Computed values

TaNbRe<sub>2</sub> (space group C2/m, #12) was studied in LAK, where its average volume per atom equals 16.7 Å^3/atom.

Experimentally, HgS (F-43m) has a volume of 25.05 Å³/atom (diffraction). wurtzite HgS (space group P63mc) was studied in Stillinger-Weber (force field), where its average volume per atom equals 25.1 Å^3/atom.

Within GGA-PBEsol, AgAlSeS (space group P-4) (2 + 2 superlattice) is found to have an average volume per atom of 22.3 Å^3/atom.

TiAlW<sub>4</sub> (space group Cmme, #67) (2/2 superlattice) was studied in PET-OMat-S (machine-learned potential), where its average volume per atom equals 16.0 Å^3/atom.

NaLiTaNbO<sub>6</sub> (space group R3, #146) (1/1 superlattice) was studied in SevenNet-0 (machine-learned potential), where its average volume per atom equals 11.8 Å^3/atom.

Sr<sub>2</sub>HfTaO<sub>6</sub> (space group P4/mmm, #123) (1/1 superlattice) was studied in GGA-PBEsol, where its average volume per atom equals 13.4 Å^3/atom.

TaWMo<sub>2</sub>As<sub>4</sub> (space group Pmm2, #25) was studied in GGA-PBE, where its average volume per atom equals 16.7 Å^3/atom.

Bi2ScAlO6 (space group R3) (1 + 1 superlattice) was studied in SevenNet-0 (machine-learned potential), where its average volume per atom equals 12.7 Å^3/atom.

Al<sub>6</sub>SnAu (space group P4/nmm, #129) (2/2 superlattice) was studied in PET-OMat-S (machine-learned potential), where its average volume per atom equals 18.1 Å^3/atom.

Within GGA-PBEsol, Al2AsP (space group P3m1) (3 + 3 superlattice) is found to have an average volume per atom of 21.7 Å^3/atom.

Within GGA-PBEsol, FeRuSiP (space group Pm, #6) (1/1 superlattice) is found to have an average volume per atom of 12.2 Å^3/atom.

HfSSe (space group C2/m, #12) was studied in rev-vdW-DF2, where its average volume per atom equals 23.6 Å^3/atom.

Within PET-MAD-S 1.6 (machine-learned potential), GeSi<sub>3</sub> (space group P3m1, #156) is found to have an average volume per atom of 20.8 Å^3/atom.

ZrWSn2Se4S4 (space group C2/m) (1 + 1 superlattice) was studied in r²SCAN, where its average volume per atom equals 25.3 Å^3/atom.

Within LDA, NaLiNb<sub>2</sub>O<sub>6</sub> (space group R3, #146) is found to have an average volume per atom of 11.0 Å^3/atom.

Within revTPSS, Li<sub>2</sub>BiSbS<sub>4</sub> (space group P4/mmm, #123) (1/1 superlattice) is found to have an average volume per atom of 20.7 Å^3/atom.

Within GGA-PBE, CoRh (space group P4/mmm, #123) (1/1 superlattice) is found to have an average volume per atom of 12.6 Å^3/atom.

Experimentally, HfO2 (P21/c) has a volume of 11.53 Å³/atom (diffraction). Within GGA-PBEsol, polar orthorhombic HfO<sub>2</sub> (space group Pca2<sub>1</sub>, #29) is found to have an average volume per atom of 10.9 Å^3/atom.

In experiments on ZrN (Fm-3m), the volume is 11.99 Å³/atom (diffraction). Within PET-OMat-S (machine-learned potential), ZrN (space group P6<sub>3</sub>/mmc, #194) is found to have an average volume per atom of 12.1 Å^3/atom.

Within GGA-PBE, Si<sub>2</sub>TeS<sub>3</sub> (space group C2, #5) is found to have an average volume per atom of 26.5 Å^3/atom.

Within SevenNet-l3i5+D3(BJ) (machine-learned potential), Sc<sub>2</sub>TaNbO<sub>8</sub> (space group Cmmm, #65) (2/2 superlattice) is found to have an average volume per atom of 12.1 Å^3/atom.

PbSnSTe (space group R3m, #160) was studied in GGA-PBE, where its average volume per atom equals 30.0 Å^3/atom.

Ga2AlInAs2Sb2 (space group Pm) (2 + 2 superlattice) was studied in PET-OMAD-S (machine-learned potential), where its average volume per atom equals 26.9 Å^3/atom.

InSn (space group P4/nmm, #129) (2/2 superlattice) was studied in PET-OMAD-S (machine-learned potential) (remark: doubtful: it relaxed to a cell whose proportions differ from the given one's by over 8%), where its average volume per atom equals 26.0 Å^3/atom.